Computed values

tetragonal La2ZnNbO6 in P4/mmm; DFT (PBEsol); V/N: 12.6 Å³/atom
monoclinic lutetium niobate in P2_1; DFT (PBEsol); V/N: 11.5 Å³/atom
A15 Cr3Ge, -1% uniaxial deformation along [110]; DFT (PBE); V/N: 11.9 Å³/atom
tetragonal BaAg2PAs in I4mm; DFT (LDA); V/N: 21.0 Å³/atom
cubic FeCoZnSi in F-43m; DFT (PBE); V/N: 12.1 Å³/atom
Ag2Te in I4/mmm; DFT (r2SCAN); V/N: 25.0 Å³/atom; vs experimental value: Ag2Te (P21/c): volume = 22.56 Å³/atom (297 K, diffraction)
trigonal GaAlAs2 in P3m1; DFT (PBEsol); V/N: 22.8 Å³/atom
cubic CaMgPt6O8 in Pm-3, under biaxial strain of +2% in the (110) plane; DFT (PBE); V/N: 12.5 Å³/atom
RuIrCo in P3m1, -1.5% biaxial strain in the (0001) plane; DFT (PBEsol); V/N: 12.5 Å³/atom
In2AsSb in P3m1; DFT (PBE); V/N: 32.7 Å³/atom
Cd2SSe in P-4m2, P-4m2 order with 33% unlike pairs; PET-OMAD-S (machine-learned potential); V/N: 26.4 Å³/atom
Zn5S4Se in R3m; PET-OMAD-S (machine-learned potential); V/N: 19.8 Å³/atom
tetragonal tungsten trioxide in P4/nmm; DFT (PBE); V/N: 14.3 Å³/atom; vs experimental value: volume = 13.83 Å³/atom (diffraction)
In2AlB3N6 in P-6; PET-OMAD-S+D3(BJ) (machine-learned potential); V/N: 12.3 Å³/atom
tetragonal potassium niobate in P4mm, under biaxial strain of +0.75% in the (001) plane; MACE-MPA-0 (machine-learned potential); V/N: 13.8 Å³/atom; vs experimental value: unstrained KNbO3 (P4mm): volume = 12.98 Å³/atom (diffraction)
tetragonal hafnium diselenide in P4_2/nmc; CHGNet 0.3.0+D3(BJ) (machine-learned potential); V/N: 22.6 Å³/atom